monoclinic RbO2F2 in C2/m by HSE06 (remark: doubtful: it includes the strain energy of another functional's geometry) -> energy of formation -0.77 eV per atom
Mo2SiGe3 in Cm, neutral Ge vacancy (next to 5 Ge and 5 Mo), 36-atom cell, from the pure elements by GAM (remark: doubtful: it includes the strain energy of another functional's geometry) -> defect formation energy 3.62 eV
triclinic In2SiS2Se in P-1, nanosheet, 1-layer by HISS -> mean electron mass 0.64 electron masses
(110) tetragonal Ir-Ni-Cu-Al compound IrNi3CuAl5 surface in P4mm, 4.1 Å thick layer by HISS -> density of states within about 0.2 eV of the Fermi level 0.412 states/eV per atom
trigonal SnB2O3F2 in P31m, Ge_Sn, sublattice concentration 1/8 by rVV10 -> calculated widest gap near the Fermi level 4.481 eV, calculated gap between filled and empty levels 4.481 eV [measured: undoped SnB2O3F2 (P31m): band gap 5.1 eV (powder, UV-vis reflectance)]
spinel CdIn2O4 in Fd-3m by MACE-MPA-0 (machine-learned potential) -> volume 14.5 Å³ per atom [measured: volume 13.75 Å³/atom (diffraction)]
trigonal PdSeS in P3m1 by HSE06+D3(BJ) -> calculated band gap 0.00 eV [measured: PdSeS (PdS2 type): band gap 0.65 eV]
(0001) hexagonal Zr-Cu compound ZrCu3 surface in P63/mmc, 8.4 Å thick layer by HISS -> work function 4.11 eV
hexagonal Ca5Ir3S6O6 in P-62m by HSE06 -> net moment 0.22 μB per atom
rhombohedral CsCrTe2 (cesium chromium telluride) in R3m, V_Cr⁰, periodic cell with 28 atoms by PBEsol (remark: doubtful: the moment doesn't fit the electron count, so bands are partly filled on this k-mesh) -> net spin moment of the cell 15.44 μB, largest spin moment on one atom 2.968 μB
Ti3GeN in Cmcm, neutral N interstitial, 30-atom cell by optPBE-vdW -> density of states within about 0.4 eV of the Fermi level 0.556 states/eV per atom
monoclinic Na2MnGeO4 in Pc, Sb_Mn, sublattice concentration 1/4 by r2SCAN -> lattice constant a 5.332 Å, lattice constant b 6.012 Å, lattice constant c 8.874 Å, mean distance from the doped site to its 4 nearest neighbours 2.219 Å, change in volume per atom 2.381 %
ZrNb4Mn5 in P4/mmm by MACE-MPA-0 (machine-learned potential) -> energy of formation -0.14 eV per atom
MgCd3Zn2Te5S in Cm by HSE06 -> energy of formation -0.66 eV per atom
(101) tetragonal Hf-Ti-Zn compound Hf4TiZn5 surface in P4/mmm, 9.5 Å thick layer by PBEsol -> calculated band gap 0.00 eV
hexagonal MgCo6SbAs3 in P-6m2, V_Co⁰ (4-fold site), periodic cell with 33 atoms by PBEsol+DMFT -> largest lasting moment of a d shell in the paramagnet 0.346 μB, largest instantaneous moment of a d shell 1.456 μB
Zr4AuIn3 in P4/mmm, (110) surface, 8.8 Å film by r²SCAN+D3(BJ) -> density of states within about 0.2 eV of the Fermi level 0.939 states/eV per atom
(110) tetragonal barium chromate surface in I41/amd, 5.6 Å thick layer by HSE06 -> ionization potential 7.84 eV
monoclinic Ba4In2O (barium indium oxide) in P21/m, V_O⁰, 28 atoms per supercell, pure elements as reference by r2SCAN -> defect formation energy 5.75 eV
orthorhombic calcium ferrate(IV) by r²SCAN+SOC -> net moment 0.78 μB per atom
CaNbO3 in Pnma, (100) surface, 8.5 Å film by PBEsol -> density of states within about 0.2 eV of the Fermi level 0.457 states/eV per atom
trigonal RbLiCrO4 (rubidium lithium chromium oxide) in P31c, Cl_O (5-fold site), sublattice concentration 1/24 by r2SCAN -> net spin moment of the cell 1 μB, largest spin moment on one atom 0.805 μB
KNCO in R3m, (11-20) surface, 8.3 Å film by HISS -> electron affinity 0.99 eV
hexagonal KYO2 (potassium yttrium oxide) in P63/mmc, (11-20) facet, 3.4 Å thick layer by HSE06 -> electron affinity 1.12 eV
Au3In2Bi2 in C2/m, (110) surface, 4.1 Å film by HSE06 -> density of states within about 0.2 eV of the Fermi level 0.442 states/eV per atom
monoclinic Ni-Al compound Ni7Al3 in C2/m by MACE-MPA-0 (machine-learned potential) -> volume 11.4 Å³ per atom
Ti4Mo in I4/m, (100) surface, 10.7 Å film by HISS -> density of states within about 0.2 eV of the Fermi level 0.906 states/eV per atom
monoclinic Ti2V3Si4 (titanium vanadium silicide) in P21/c, (010) facet, 6.4 Å thick layer by PBEsol -> density of states within about 0.2 eV of the Fermi level 0.889 states/eV per atom
Pd5SnTe2 (palladium tin telluride), V_Pd⁰ (10-fold site) in a sheet, periodic cell with 32 atoms by HSE06 (remark: doubtful) -> work function 4.74 eV
triclinic Cs2AlGaC4O12 in P-1 by PBEsol (remark: doubtful: it relaxed to a cell whose proportions differ from the given one's by over 8%) -> volume 13.3 Å³ per atom
tetragonal NbWMo2Si8 (niobium tungsten molybdenum silicide) in I4/mmm, V_Si⁰ (next to 4 Mo, 5 Si and 1 W), 24 atoms per supercell, pure elements as reference by SCAN (remark: doubtful: it includes the strain energy of another functional's geometry) -> defect formation energy 3.23 eV
La2ScAg in P4mm, (110) surface, 10.0 Å film by HSE06 -> density of states within about 0.2 eV of the Fermi level 0.953 states/eV per atom